Computed values

1. Ga4AsSb3 (space group Cm), neutral Ga-site vacancy (VGa) (site 4 of 6), 32-atom supercell: hybrid DFT (HSE06) calculated largest energy gap near the Fermi level 0.405 eV, calculated highest occupied to lowest unoccupied eigenvalue gap 0.000 eV [expt.: undoped GaAs0.25Sb0.75 (alloy, F-43m): band gap = 0.68 eV (polycrystal, 300 K, optical)]
2. GaAl3P3Sb (space group R3m), As substituting for P (AsP), 16.7% As doping: MN15-L calculated largest energy gap near the Fermi level 0.966 eV, calculated highest occupied to lowest unoccupied eigenvalue gap 0.966 eV
3. calcium metagermanate (space group C2/c), neutral Ca-on-Ge antisite (CaGe), 40-atom supercell: SOGGA calculated largest energy gap near the Fermi level 2.645 eV, calculated highest occupied to lowest unoccupied eigenvalue gap 0.153 eV
4. cinnabar (mercuric sulfide) (space group P3_221): DFT (LDA) calculated largest energy gap near the Fermi level 0.980 eV, calculated highest occupied to lowest unoccupied eigenvalue gap 0.980 eV [expt.: band gap = 2.0 eV (α (cinnabar, hexagonal))]
5. Ga3Al4As2Sb5 (space group P1), In substituting for Al (site 3 of 4), 1 in 8: SCAN+rVV10 calculated largest energy gap near the Fermi level 0.563 eV, calculated highest occupied to lowest unoccupied eigenvalue gap 0.563 eV
6. K3Cu2O4 (space group Cmcm): HISS (remark: doubtful) calculated largest energy gap near the Fermi level 2.377 eV
7. Hg3ZrSe2Br6 (space group P2_1/c): DD-r²SCANH calculated largest energy gap near the Fermi level 3.667 eV, calculated highest occupied to lowest unoccupied eigenvalue gap 3.667 eV
8. MgVI4 (space group R-3m), Li substituting for Mg (Li_Mg), substitution level 1/4: DD-r²SCANH (remark: doubtful: the moment doesn't fit the electron count, so bands are partly filled on this k-mesh) calculated largest energy gap near the Fermi level 4.340 eV, calculated highest occupied to lowest unoccupied eigenvalue gap 0.000 eV, net magnetic moment of the simulation cell (spin only) 11.99 μ_B, highest spin moment of any atom 2.707 μ_B
9. GdBiO4 (space group C2/c), Sb substituting for Bi, 1 in 4: hybrid DFT (HSE06) (remark: doubtful) calculated largest energy gap near the Fermi level 2.566 eV
10. InBiTe (space group Pnma): LDA (VWN) calculated largest energy gap near the Fermi level 0.468 eV, calculated highest occupied to lowest unoccupied eigenvalue gap 0.468 eV
11. CaGa2As2O7 (space group R32), S substituting for O (2-fold site), 1 in 21: r²SCANh calculated largest energy gap near the Fermi level 4.527 eV, calculated highest occupied to lowest unoccupied eigenvalue gap 4.527 eV
12. cubic double perovskite strontium aluminum niobate, Ir substituting for Al (IrAl), substitution level 1/4: DD-RSH-CAM calculated largest energy gap near the Fermi level 4.656 eV, calculated highest occupied to lowest unoccupied eigenvalue gap 4.656 eV
13. potassium niobium oxide (space group Pm): DD-r²SCANH calculated largest energy gap near the Fermi level 4.084 eV, calculated highest occupied to lowest unoccupied eigenvalue gap 4.084 eV
14. CuZnGaSe3 (space group Cm): GW (G₀W₀@r²SCAN) calculated largest energy gap near the Fermi level 0.878 eV, calculated highest occupied to lowest unoccupied eigenvalue gap 0.878 eV
15. InAl4PAs4 (space group R3m), Ge substituting for As (GeAs) (site 3 of 4), substitution level 1/16: hybrid DFT (HSE06) (remark: doubtful: the k-mesh, or the interpolation on it, may be too coarse) calculated largest energy gap near the Fermi level 1.371 eV, net magnetic moment of the simulation cell (spin only) 0.000 μ_B, highest spin moment of any atom 0.000 μ_B
16. Cd2Zn4S3Se3 (space group Pm), In substituting for Zn (InZn) (site 1 of 4), substitution level 1/8: DFT (LDA) calculated largest energy gap near the Fermi level 0.694 eV, calculated highest occupied to lowest unoccupied eigenvalue gap 0.000 eV
17. BaCoSe2O8 (space group R-3), neutral F interstitial, 36-atom cell: hybrid DFT (HSE06) (remark: doubtful) calculated largest energy gap near the Fermi level 1.127 eV
18. Fr2BeSe2 (space group Ibam): hybrid DFT (HSE06) calculated largest energy gap near the Fermi level 2.756 eV, calculated highest occupied to lowest unoccupied eigenvalue gap 2.756 eV
19. MgCu2SiS4 (space group Pmn21), Re substituting for Si, 1 in 4: hybrid DFT (HSE06) calculated largest energy gap near the Fermi level 1.113 eV, calculated highest occupied to lowest unoccupied eigenvalue gap 1.113 eV, net magnetic moment of the simulation cell (spin only) 1 μ_B, highest spin moment of any atom 0.554 μ_B [expt.: undoped MgCu2SiS4 (Pmn21): band gap = 3.2 eV (powder, UV/Vis/NIR diffuse reflectance)]
20. wolframite-type MgMoO4 (space group P2/c), Cd substituting for Mo, 1 in 4: hybrid DFT (HSE06) calculated largest energy gap near the Fermi level 2.123 eV, calculated highest occupied to lowest unoccupied eigenvalue gap 2.123 eV, net magnetic moment of the simulation cell (spin only) 4 μ_B, highest spin moment of any atom 0.868 μ_B [expt.: undoped MgMoO4 (C2/m): band gap = 4.97 eV (single crystal, optical absorption edge)]
21. Ba3NiSb2O9 (space group P-3m1): PBE0 calculated largest energy gap near the Fermi level 2.744 eV, calculated highest occupied to lowest unoccupied eigenvalue gap 2.744 eV, highest spin moment of any atom 1.776 μ_B
22. Cr3Mn3O8 (space group C2/m), neutral Mn vacancy (4-fold site), 28-atom cell: r²SCANh (remark: not the ground state) calculated largest energy gap near the Fermi level 1.335 eV, calculated highest occupied to lowest unoccupied eigenvalue gap 1.335 eV, net magnetic moment of the simulation cell (spin only) 39 μ_B, highest spin moment of any atom 4.244 μ_B
23. In4AlP3As2 (space group Imm2), neutral Al-on-As antisite (AlAs), 30-atom supercell: hybrid DFT (HSE06) calculated largest energy gap near the Fermi level 0.381 eV, calculated highest occupied to lowest unoccupied eigenvalue gap 0.000 eV
24. Cd7ZnSe5Te3 (space group Pm): hybrid DFT (HSE06) calculated largest energy gap near the Fermi level 1.301 eV, calculated highest occupied to lowest unoccupied eigenvalue gap 1.301 eV